Computed values

compound	symmetry	experiment	method	result
AlB2-type MgB2	-	plasma energy = 6.3 eV (in the basal plane, 295 K, ellipsometry and reflectivity), plasma energy = 6.3 eV (roughly, along c, from the spectral weight below 1.7 eV, at room temperature, by ellipsometry and reflectivity, on a single crystal)	LDA	density of states within about 0.4 eV of the Fermi energy 0.226 states/eV per atom; orientationally averaged unscreened plasma frequency 7.161 eV; free-carrier plasma energy in the ab plane 7.279 eV; bare c-axis plasma frequency ωp,c 6.921 eV; product of resistivity and electron mean free path, averaged over directions 8.874 10⁻¹⁶ Ω m²; basal-plane resistivity scaling figure of merit (ρ0λ) 8.305 10⁻¹⁶ Ω m²
Zr3Co2In3	No. 189	-	r2SCAN	density of states within about 0.2 eV of the Fermi energy 0.481 states/eV per atom